First-principles data

- AuPbBi (F-43m): SCAN mean atomic volume 28.0 Å³/atom
- tetragonal Mn₃Co₄Ge (I4/mmm, No. 139), -0.8% biaxial strain in the (100) plane: r²SCAN mean atomic volume 11.4 Å³/atom
- monoclinic Sn₂CdO₂Cl₂ (C2/m, No. 12): LDA mean atomic volume 19.7 Å³/atom
- trigonal CsPbSb (P3m1, No. 156): HSE06 mean atomic volume 43.5 Å³/atom
- rhombohedral BaPtCuZn (R3m, No. 160): r²SCAN mean atomic volume 23.0 Å³/atom
- monoclinic Ta₂V₄CN₂ (C2, No. 5): SevenNet-0 (machine-learned potential) mean atomic volume 11.9 Å³/atom
- RbNbSe3 (Cmc21), +1% biaxial strain in the (001) plane: SevenNet-l3i5 (machine-learned potential) mean atomic volume 30.8 Å³/atom
- hexagonal Ti₄Al₃ (P6/mmm, No. 191): r²SCAN mean atomic volume 16.2 Å³/atom
- α-AuTi3 (Pm-3m): SCAN mean atomic volume 16.4 Å³/atom [lab value: volume 17.83 Å³/atom (diffraction)]
- tetragonal CdSn₃ (I4/mmm, No. 139): MACE-MPA-0 (machine-learned potential) mean atomic volume 26.7 Å³/atom
- elpasolite-type Cs₂AgInF₆: HSE06 mean atomic volume 19.2 Å³/atom
- rutile tin dioxide (P4₂/mnm, No. 136), +1.6% uniaxial strain along [110]: AM05 mean atomic volume 12.4 Å³/atom [lab value: unstrained SnO2 (P42/mnm): volume 11.91 Å³/atom (diffraction)]
- rhombohedral PbSc₂SnO₆ (R3, No. 146): r²SCAN mean atomic volume 13.1 Å³/atom
- tetragonal Ti₂Mo₂Rh (I4/mmm, No. 139): PBEsol mean atomic volume 14.9 Å³/atom
- monoclinic TlCl₂Br (Cm, No. 8): SCAN+rVV10 mean atomic volume 29.3 Å³/atom
- monoclinic Pb₂Sn₂Se₂TeS (Cm, No. 8): PET-OMAD-S (machine-learned potential) mean atomic volume 27.8 Å³/atom